Calculated properties

| formula | space group | system | method | remark | result | expt. |
|---|---|---|---|---|---|---|
| CaGa2 | P6/mmm | - | DFT-LDA | - | cell volume per atom 20.6 Å3/atom | - |
| ZnSiO3 | Amm2 | - | SevenNet-0 (machine-learned potential) | without LO-TO splitting | highest optical phonon frequency at Γ 972 cm⁻¹ | - |
| Cd2AuZn3 | R-3m | +1% biaxial strain in the (0001) plane | vdW-DF | - | electronic density of states near the Fermi level (within about 0.2 eV) 0.243 states/eV per atom | - |
| Sc2CoAl4Ge2 | I4/mmm | -2.4% biaxial strain in the (100) plane | GGA-PBEsol | - | electronic density of states near the Fermi level (within about 0.2 eV) 0.273 states/eV per atom; strain energy per atom 14.97 meV/atom; avg. in-plane stress (+ = tension) -6.352 GPa | - |
| 36H-silicon carbide | P3m1 | ε<sub>biax</sub> = -2.25% in the (0001) plane | r²SCAN | - | electron band mass 0.53 m_e | unstrained SiC (phase not stated): electron mass = 0.6 m_e |
| 2H-barium nickelate | - | ε<sub>biax</sub> = +2% in the (11-20) plane | SCAN | - | harmonic mean of the directional hole effective masses 2.020 m_e | - |
| B2 PdIn | - | - | rev-vdW-DF2 | - | electronic density of states near the Fermi level (within about 0.2 eV) 0.383 states/eV per atom; ⟨v<sub>F</sub>⟩ 9.268 10⁵ m/s | - |
| cubic GeTe | Fm-3m | - | DFT-LDA | - | cell volume per atom 25.2 Å3/atom | volume = 27.27 Å³/atom (diffraction) |
| As2 Ga2 O1 Rb2 | C2/m | - | GGA-PBEsol | - | electron band mass 0.25 m_e | - |
| As1 F1 Hf1 O4 | C2/m | - | SevenNet-0 (machine-learned potential) | without LO-TO splitting | highest optical phonon frequency at Γ 912 cm⁻¹ | - |
| Rh3Ni2Cu | P3m1 | - | SCAN | doubtful: it includes the strain energy of another functional's geometry | formation enthalpy 0.09 eV atom⁻¹ | - |
| Ti6TaAl5 | P2/m | - | r2SCAN+rVV10 | - | electronic density of states near the Fermi level (within about 0.4 eV) 0.772 states/eV per atom | - |
| HfMo2C2 | R-3m | - | MACE-MPA-0 (machine-learned potential) | without LO-TO splitting | highest optical phonon frequency at Γ 556 cm⁻¹ | - |
| Cr3 Mn1 Pt12 | Im-3m | - | GGA-PBEsol | - | magnetization M 0.75 μB per atom | - |
| Be1 Cu2 Se4 Sn1 | Aem2 | - | HSE | doubtful: it includes the strain energy of another functional's geometry | formation enthalpy -0.45 eV atom⁻¹ | - |
| Mo1 S6 Ta1 W1 | Cm | ε<sub>biax</sub> = -1% in the (001) plane | r2SCAN+D3(BJ) | - | a-axis length 12.11 Å; lattice parameter b 3.199 Å; c-axis lattice parameter 9.599 Å; mass density 6.721 g/cm3; mean nearest-neighbour (NN) spacing 2.410 Å; shortest Ta–X distance (X in the first shell) 2.430 Å | - |